Computed values

PBEsol+D3 run on As4P3I3, sheet (remark: doubtful) finished: ionization potential = 5.37 eV
PBE run on Mn4ZnO8 [C2/m, No. 12], (001) plane strained biaxially by +1.6% finished: longest O bond length in the first coordination shell = 2.199 Å, ε_⊥ (normal to the (001) plane) = -1.186 %
rev-vdW-DF2 run on beta-cristobalite SiO2 [Fd-3m, No. 227], under 3 GPa finished: mean atomic volume = 17.0 A^3/atom; vs expt.: SiO2 (Fd-3m) at ambient pressure: volume = 15.04 Å³/atom (diffraction)
PBE run on layered hexagonal ScN finished: crystal density = 3.621 g/cc, average nearest-neighbor distance = 2.151 Å, cell length a = 3.725 Å, lattice constant c = 4.500 Å, mean distance d_avg of the 4 nearest atoms from the Sc site = 2.175 Å; vs expt.: ScN (B1, Fm-3m): density = 4.21 g/cm³
HSE06 run on Rb2PdCl4 [P4/mmm, No. 123] finished: calculated band-gap energy = 3.11 eV
PET-OMAD-S (machine-learned potential) run on Sr2AsH [P4/mmm, No. 123], (001) plane strained biaxially by -3% finished: energy difference ΔE with respect to the unstrained lattice = 15.65 meV per atom, half-trace of the in-plane stress tensor (compression negative) = -3.428 GPa
PBEsol run on Tl2Ga2SeTe3 [Fmm2, No. 42], -0.75% [100] uniaxial strain finished: mean atomic volume = 28.3 A^3/atom
r²SCAN+rVV10 run on GeBi2I2 [R-3m, No. 166], (0001) plane strained biaxially by +2.4% finished: energy difference ΔE with respect to the unstrained lattice = 8.351 meV per atom, half-trace of the in-plane stress tensor (compression negative) = 1.621 GPa
vdW-DF-cx run on CaH12O6Br2 [P321, No. 150] finished: electron effective mass m* = 0.40 m_e
PBEsol run on LiNa2CuSe2 [P-6m2, No. 187] (remark: doubtful: the gap is so narrow that the bands may be inverted) finished: harmonic mean of the directional hole effective masses = 0.127 m_e
CHGNet 0.3.0 (machine-learned potential) run on HfTiNb2C2N2 [P3m1, No. 156], +2% [11-20] uniaxial strain finished: energy difference ΔE with respect to the unstrained lattice = 2.607 meV per atom, uniaxial stress σ (positive in tension) = 3.743 GPa
HSE06 run on CaMgSi [Pnma], +1.6% uniaxial strain along [001] (remark: doubtful: the step to a band edge, which was taken from another method's bands, may not hold here) finished: calculated E_g^dir = 0.434 eV; vs expt.: unstrained CaMgSi (Pnma): band gap = 0.26 eV (photoemission)
PBE run on ordered W0.6Mo0.4 [Fmmm, No. 69] finished: density of electronic states g(E) within roughly 0.2 eV on either side of the Fermi level = 0.541 states/eV per atom
PET-OMat-S (machine-learned potential) run on PbSnSeTe [R3m], -3.6% biaxial strain in the (0001) plane finished: lowest optical phonon frequency at Γ (imaginary shown as negative) = 51.65 cm^-1
PBE run on MoB [I41/amd] finished: mean atomic volume = 10.4 A^3/atom; vs expt.: volume = 10.23 Å³/atom (diffraction)
LDA run on In2Sb2SeTe5 [Cm, No. 8] finished: mean atomic volume = 29.5 A^3/atom
r²SCAN run on L10 NiFe [P4/mmm, No. 123] finished: net spin moment = 1.77 μB/atom; vs expt.: Fe0.5Ni0.5 (alloy, Fm-3m): saturation moment per atom = 1.69 μB (experimental value quoted from Swartzendruber et al.)
PET-OMAD-S (machine-learned potential) run on GeSb2Se2Te2 [Imm2, No. 44] finished: lowest optical phonon frequency at Γ (imaginary shown as negative) = -77.12 cm^-1
PET-OMat-S (machine-learned potential) run on ordered Cd0.5Hg0.5Te [R3m, No. 160], -0.5% [1-100] uniaxial strain finished: mean atomic volume = 36.6 A^3/atom
PBE run on Na6S5O [P31m] finished: mean high-frequency relative permittivity = 3.639, polarization-averaged long-wavelength refractive index = 1.908
PBE+U run on YMn4Co3O12 [Im-3, No. 204] finished: highest spin moment of any atom = 3.620 Bohr magnetons
PET-OMat-S (machine-learned potential) run on In2GaP3 [P3m1, No. 156] finished: modulus of rigidity (Hill average) = 34.70 GPa, E_Hill = 87.78 GPa, C11 = 112.3 GPa, C12 = 38.74 GPa, C13 = 32.40 GPa, C33 = 128.8 GPa
LDA run on CdZnHg2Te4 [P-42m, No. 111], +2% [001] uniaxial strain (remark: without LO-TO splitting) finished: highest optical phonon frequency at Γ = 173 cm^-1
PET-OMat-S (machine-learned potential) run on NbP [I4_1md, No. 109] finished: lowest optical phonon frequency at Γ (imaginary shown as negative) = 177.9 cm^-1